| Crystal | Symmetry | System | experiment | Method | Theoretical minimum direct energy gap [eV] |
|---|---|---|---|---|---|
| Sr3AsSb | Pm-3m | at 2 GPa | - | DFT-HSE06 | 0.938 |
| Sr2ZrTiO6 | P4/mmm | - | - | DFT-PBEsol | 2.100 |
| rhombohedral LaSb<sub>5</sub>O<sub>12</sub> | R-3m | +1.5% biaxial strain in the (0001) plane | - | DFT-PBEsol | 3.184 |
| C5Si | P3m1 | +1.5% biaxial strain in the (0001) plane, other dimensions held | - | DFT-r2SCAN | 3.716 |
| O3-NaRhO<sub>2</sub> | - | -1.5% biaxial strain in the (0001) plane | unstrained NaRhO2 (R-3m): band gap 1.8 eV (298 K, UV-vis diffuse reflectance) | HSE06@PBE | 3.161 |
| Cs2AgInCl6 double perovskite | Fm-3m | -1% uniaxial strain along [111] | - | DFT-PBEsol | 0.784 |
| PbTiO3 | Pm-3m | on the lattice of PbZrO3 | - | DFT-r2SCAN | 2.008 |
| monoclinic In<sub>3</sub>P<sub>2</sub>As | Cm | -1% biaxial strain in the (001) plane | - | HSE06@PBE | 0.958 |
| trigonal GaBPSb | P3m1 | +1.6% biaxial strain in the (10-10) plane | - | DFT (LDA) | 0.774 |
| cubic RbCsPtI<sub>6</sub> | F-43m | - | - | HSE06@PBE | 1.088 |
| MgTe | Fm-3m | +1.5% biaxial strain in the (001) plane, other dimensions held | unstrained MgTe (F-43m): band gap 3.5 eV (quoted in the Experimental column of Table 1) | DFT-PBEsol | 2.031 |
| As2Os2O7 | Fd-3m | - | - | DFT-HSE06 | 0.322 |
| rhombohedral PbSi<sub>4</sub>C<sub>5</sub> | R3m | -1.2% biaxial strain in the (0001) plane | - | mBJ | 0.916 |
| BaSrTi2O6 | Cm | +4.5% biaxial strain in the (001) plane | BaSrTi2O6 (alloy, Pm-3m): smallest direct gap 3.96 eV (film, optical transmittance) | PBE0 | 5.254 |
| monoclinic SnGe<sub>2</sub>Si<sub>3</sub>N<sub>8</sub> | C2 | +2% biaxial strain in the (001) plane | - | WC | 2.306 |
| tetragonal K<sub>2</sub>NaCl<sub>3</sub> | I4/mmm | -3% biaxial strain in the (001) plane, other dimensions held | - | HSE06@PBE | 6.342 |
| monoclinic Al<sub>6</sub>PAs<sub>2</sub>Sb<sub>3</sub> | Pm | - | - | RPBE | 0.704 |
| monoclinic ZrSi<sub>3</sub>O<sub>8</sub> | C2/m | - | - | PBE0 | 5.574 |
| hexagonal In<sub>2</sub>GaAlO<sub>6</sub> | P-6m2 | +0.5% biaxial strain in the (0001) plane | - | DFT-PBE | 1.879 |
| monoclinic Al<sub>2</sub>B<sub>3</sub>N<sub>5</sub> | Cm | -4.5% biaxial strain in the (001) plane, other dimensions held | - | DFT-HSE06 | 4.309 |
| tetragonal TiWO<sub>5</sub> | I4mm | at 9 GPa | - | r²SCAN+SOC | 1.214 |
| Ca2OF2 | Cmmm | at 4.5 GPa | - | DFT-r2SCAN | 3.937 |
| cubic Sr<sub>2</sub>AlSbO<sub>6</sub> | Fm-3m | +2.25% uniaxial strain along [110] | - | PBE+D4 | 1.255 |
| Y2TaNbO8 | P2 | at 12 GPa | - | DFT (LDA) | 3.778 |